{"compound": "HfTi2W3N6", "space_group": "P3m1", "system": "+2% biaxial strain in the (0001) plane", "method": "PET-OMAD-S (machine-learned potential)", "energy relative to the unstrained structure [meV per atom]": 12.41, "average in-plane stress (σxx + σyy)/2 (tensile > 0) [GPa]": 9.466}
{"compound": "TiWAl", "space_group": "P-6m2", "system": "at 5 GPa", "method": "r2SCAN meta-GGA", "V/N [Å^3/atom]": 15.4}
{"compound": "RhCo4", "space_group": "R-3m", "method": "DFT (PBEsol)", "a [Å]": 2.535, "c-axis lattice parameter [Å]": 30.39, "calculated density [g/cc]": 9.978, "nearest-neighbor distance averaged over all atoms [Å]": 2.452}
{"compound": "In4Te2SeS", "space_group": "Fmm2", "system": "+2% biaxial strain in the (010) plane", "method": "DFT (PBEsol)", "a [Å]": 7.018, "length of lattice vector b [Å]": 11.24, "c-axis lattice parameter [Å]": 11.72, "calculated density [g/cc]": 5.928, "nearest-neighbor distance averaged over all atoms [Å]": 2.830, "minimum distance from Se to its nearest neighbors [Å]": 2.644}
{"compound": "y-Y2Si2O7", "method": "DFT (PBE)", "E_f [eV/atom]": -3.22}
{"compound": "Y2Co12Ge7", "space_group": "P-6", "method": "DFT (PBE)", "V/N [Å^3/atom]": 13.5}
{"compound": "La2CdS4", "space_group": "Fd-3m", "measured": "La2CdS4 (Th3P4 type, I-43d): density 5.19 g/cm³ (X-ray density)", "method": "DFT (PBE)", "calculated density [g/cc]": 4.215, "nearest-neighbor distance averaged over all atoms [Å]": 2.714, "a [Å]": 11.78, "mean bond length between the La site and its 6 nearest neighbours [Å]": 2.892}
{"compound": "Gd2Pt2In", "space_group": "Pbam", "method": "PBE+U", "total magnetic moment per atom [Bohr magnetons per atom]": 2.88}
{"compound": "NbSn2S3Se3", "space_group": "P3m1", "system": "-4.5% biaxial strain in the (0001) plane, other dimensions held", "method": "PBE+D3(BJ)", "calculated bandgap energy [eV]": 0.00}
{"compound": "Sb2Se3", "space_group": "C2/m", "measured": "Sb2Se3 (Pnma): volume 27.09 Å³/atom (diffraction)", "method": "DFT-LDA", "V/N [Å^3/atom]": 25.6}
{"compound": "Pb2ZrSnO6", "space_group": "Fm-3m", "method": "DFT (PBEsol)", "average electron effective mass [m_e]": 0.27}
{"compound": "MgPbS2", "space_group": "P4/mmm", "method": "PET-MAD-S 1.6 (machine-learned potential)", "GH [GPa]": 34.09, "VRH Young's modulus [GPa]": 87.02, "elastic tensor component C11 [GPa]": 107.5, "elastic tensor component C12 [GPa]": 58.17, "elastic tensor component C13 [GPa]": 29.18, "elastic tensor component C33 [GPa]": 135.5}